We ran r2SCAN meta-GGA on tetragonal perovskite strontium hafnate (remark: no self-trapped carrier was found) and found that its electron self-trapping energy is 0.00 eV.
When LaTa₃O₉ [Pnma] is calculated with r2SCAN meta-GGA, the density is 8.65 g/cm³, the energy above competing phases is -3 meV/atom and the cohesive energy is 7.42 eV/atom.
When β-gallium(II) sulfide is calculated with the study of doping limits (r²SCAN+rVV10, against HSE06's band edges), the p-type doping limit above the valence-band top is -0.51 eV and the n-type doping limit below the conduction-band bottom is -0.17 eV.
When NaV₃O₇ [Pnma] is calculated with r2SCAN meta-GGA, the largest atomic moment is 0.62 μB, the magnetisation is 0.00 T and the lead of parallel spins over the best other order is -7 meV per magnetic atom.
We ran r2SCAN meta-GGA on Pd₆Ag₅Sb [Immm] and found that its volume is 16.4 Å³/atom.
We ran r2SCAN meta-GGA on the (111) surface plane of Ni₂N (dinickel nitride) [Pnnm] and found that its surface energy is 0.91 J/m2.
When Sc₅Bi₄As [I4/mmm] is calculated with r²SCAN+rVV10, the energy of formation is -0.97 eV/atom.
When Ni₄Pt₁₂Si₁₆B [Pm] (spin-unpolarized) is calculated with r2SCAN meta-GGA, the volume is 14.1 Å³/atom.
When zinc-blende silicon carbide is calculated with r2SCAN meta-GGA (remark: without LO-TO splitting), the top optical phonon is 799 cm-1. Measurements on it find a highest zone-centre phonon of 797.5 cm⁻¹ (3C (zinc blende), 292 K, FTIR reflectance).
We ran r²SCAN+rVV10 on La₁₂Sn₅S₂₈ [P1] and found that its energy of formation is -1.88 eV/atom.
When the (101̄0) surface plane of Ti₅CuSb₃ [P6₃/mcm] is calculated with RPBE, the adsorption energy of H by RPBE is -0.94 eV.
We ran r²SCAN+rVV10 on NaSbSe₂ [R3̄m] and found that its shear modulus is 26 GPa and its Young's modulus is 65 GPa.
We ran r2SCAN meta-GGA on potarite (PdHg) [P4/mmm] and found that its net moment is 0.00 μB/atom.
We ran G0W0 from r²SCAN on Ba₂SeO₅ [I4mm] (start: r²SCAN) and found that its least direct gap by G0W0 from r2SCAN is 4.84 eV and its excess of the least direct gap over the band gap by G0W0 from r2SCAN is 0.00 eV.
When Ca₂ZnN₂ [I4/mmm] is calculated with HSE06 hybrid DFT (remark: or more), the electron mass in HSE06, in the heaviest direction is 50 mₑ.
When C14 CeOs₂ [P6₃/mmc] is calculated with r2SCAN meta-GGA, the bulk modulus is 218 GPa.
When Ga2Si2O7 [C2/m] is calculated with HSE06 hybrid DFT, the theoretical band gap is 5.74 eV.
When Tl₂ZnTe₂ [Ibam] is calculated with r²SCAN+rVV10, the net moment is 0.00 μB/atom.
We ran r²SCAN+rVV10 on TaNi5 [Cmmm] and found that its density is 11.54 g/cm³, its energy above competing phases is 28 meV/atom, its cohesive energy is 5.68 eV/atom and its states at Fermi level is 0.72 per eV per atom.
When SrSnGeO₅ [C2/c] is calculated with r2SCAN meta-GGA, the density is 5.50 g/cm³, the energy above competing phases is -21 meV/atom and the cohesive energy is 5.19 eV/atom.
When the (110) surface plane of Mo₂CuP [C2/m] is calculated with r2SCAN meta-GGA, the adsorption energy of O by r2SCAN is -1.65 eV, the adsorption energy of N by r2SCAN is -1.61 eV and the adsorption energy of N less that of O by r2SCAN is 0.042 eV.
We ran r²SCAN+rVV10 on Y₄C₇ [P2₁/c] and found that its bulk modulus is 124 GPa.
We ran r2SCAN meta-GGA on the (101̄) surface plane of Fe₈Co₂Si [C2/m] and found that its work function is 4.48 eV.
We ran r2SCAN meta-GGA on Cu₂MgSnS₄ (copper magnesium tin sulfide) [Pmn2₁] and found that its energy of formation is -0.73 eV/atom.
We ran r2SCAN meta-GGA on Al in an interstitial position in BaNiO₂ [Cmcm] and found that its change of the cell's net moment with one Al atom added is 3 μB.
We ran r²SCAN+rVV10 on BaGeTeO₆ [P312] and found that its shear modulus is 51 GPa and its Young's modulus is 131 GPa.
We ran r2SCAN meta-GGA on the (121) surface of orthorhombic LaYO3 [Pnma] and found that its surface energy is 1.13 J/m2.
We ran r2SCAN meta-GGA on B in an interstitial position in LaAu₂In₄ [Pnma] and found that its binding energy of one added B atom is -2.36 eV, its volume that one added B atom takes up is 14.0 Å³ and its change of the cell's net moment with one B atom added is 0.00 μB.
We ran HSE06 without dispersion (on r²SCAN+D4's structures) on Li₄OI₂ [I4/mmm] (scheme: MBD-FI, parts: layers) and found that its exfoliation energy in HSE06 without a dispersion term is 0.9 meV/Å².
When the (017) surface plane of Ag₄Al₃ [Immm] is calculated with r2SCAN meta-GGA, the surface energy is 0.93 J/m2.
We ran r2SCAN meta-GGA on V9Zn [Cmmm] (remark: the magnetic order is undecided) and found that its net moment is 0.00 μB/atom.
When Ag2HgSI2 [Cmc21] is calculated with r²SCAN+rVV10, the energy of formation is -0.26 eV/atom.